DFT results

compound & symmetry & system & functional & remark & volume [Å³ per atom] & lab value \\
\hline
selenium (Se) & P3₁21, #152 & -2.25% biaxial strain in the (0001) plane & PET-OMAD-S+D3(BJ) (machine-learned potential) & - & 22 & unstrained Se (P3121): volume = 26.10 Å³/atom (diffraction) \\
ZrHf3Si4 & Pm & +2.4% biaxial strain in the (001) plane & DFT-PBE & - & 18 & - \\
Ge2SSe & R-3m & at 1 GPa & DFT-PBE & - & 21 & - \\
AlCuAs₂P₂ & C2, #5 & - & MACE-MPA-0 (machine-learned potential) & - & 19 & - \\
CaNaSb & P4/nmm, #129 & - & MACE-MPA-0 (machine-learned potential) & - & 34 & - \\
cadmium zirconate (CdZrO₃) & R3c, #161 & - & DFT-PBEsol & - & 13 & - \\
Nb₂Hf₃N₅ & R3̄m, #166 & - & DFT-r2SCAN & - & 11 & - \\
CdCaGeSe₃ & P6̄, #174 & - & PET-OMat-S (machine-learned potential) & - & 28 & - \\
silicon dioxide (SiO₂) & Cc, #9 & - & non-SCC DFTB (tight binding) & - & 14 & volume = 14.65 Å³/atom (diffraction) \\
NaFeO2 & C2/m & +1% biaxial strain in the (100) plane & DFT-PBE & - & 11 & unstrained NaFeO2 (Pna21): volume = 13.60 Å³/atom (diffraction) \\
PtLi₂ & P6/mmm, #191 & - & DFT-PBEsol & - & 13 & volume = 13.46 Å³/atom (diffraction) \\
orthorhombic germanium monosulfide & - & -1.2% biaxial strain in the (100) plane & rev-vdW-DF2 & - & 20 & unstrained GeS (Pnma): volume = 20.48 Å³/atom (diffraction) \\
nickel (Ni) & - & spins ferromagnetic & DFT-PBE & - & 11 & Ni (Fm-3m): volume = 10.94 Å³/atom (293 K, diffraction) \\
PbMgSSe & Pmm2 & - & DFT (LDA) & - & 29 & - \\
B2 ruthenium aluminide & - & - & DFT-r2SCAN & - & 13 & volume = 13.39 Å³/atom (diffraction) \\
HfZrTi2O8 & Pmm2 & at 2.5 GPa & MACE-MPA-0+D3(BJ) (machine-learned potential) & - & 10 & - \\
NiAs-type aluminum arsenide & P6₃/mmc, #194 & - & DFT (LDA) & - & 18 & AlAs (F-43m): volume = 22.67 Å³/atom (diffraction) \\
Li₆CSe & P6̄m2, #187 & at 6 GPa & DFT-r2SCAN & - & 12 & - \\
Pb2FeTaO6 & P4/mmm & - & DFT-PBEsol & not the ground state & 13 & - \\
gadolinium monoxide (GdO) & R3m, #160 & - & CHGNet 0.3.0 (machine-learned potential) & - & 19 & - \\
PZT 50/50 (Pb₂ZrTiO₆) & I4mm, #107 & - & MACE-MPA-0 (machine-learned potential) & - & 14 & - \\
AlInPSb & P3m1, #156 & - & PET-OMat-S (machine-learned potential) & - & 28 & - \\
2H-SiC & P63mc & -0.75% uniaxial strain along [11-20] & GFN1-xTB (tight binding) & - & 11 & unstrained SiC (P63mc): volume = 10.34 Å³/atom (diffraction) \\
W2MoSe9 & P-3m1 & - & AM05 & - & 30 & - \\
BaPd2PSb & P4mm & - & DFT-PBEsol & - & 23 & - \\
cubic cesium lead trifluoride & - & - & SevenNet-0 (machine-learned potential) & - & 24 & volume = 22.12 Å³/atom (diffraction) \\
Mg₂Br₃I & P3m1, #156 & at 2 GPa & PET-OMat-S+D3(BJ) (machine-learned potential) & - & 26 & - \\
Cr₂NbTiC₂ & P4mm, #99 & - & SevenNet-0 (machine-learned potential) & - & 11 & - \\
Al₂CaGe₂ & P3̄m1, #164 & -0.8% uniaxial strain along [0001] & DFT-PBE & - & 22 & unstrained Al2CaGe2 (P-3m1): volume = 21.68 Å³/atom (293 K, diffraction) \\
ZrSnSiO₆ & P2, #3 & - & rigid-ion Morse (force field) & - & 21 & - \\
Ti₃ZrSi₂Ge₂ & Pm, #6 & at 12 GPa & CHGNet 0.3.0 (machine-learned potential) & - & 15 & - \\
sodium disilicate (Na₂Si₂O₅) & P4/mmm, #123 & +0.5% biaxial strain in the (100) plane & DFT-r2SCAN & - & 10 & unstrained Na2Si2O5 (P21/c): volume = 13.09 Å³/atom (diffraction) \\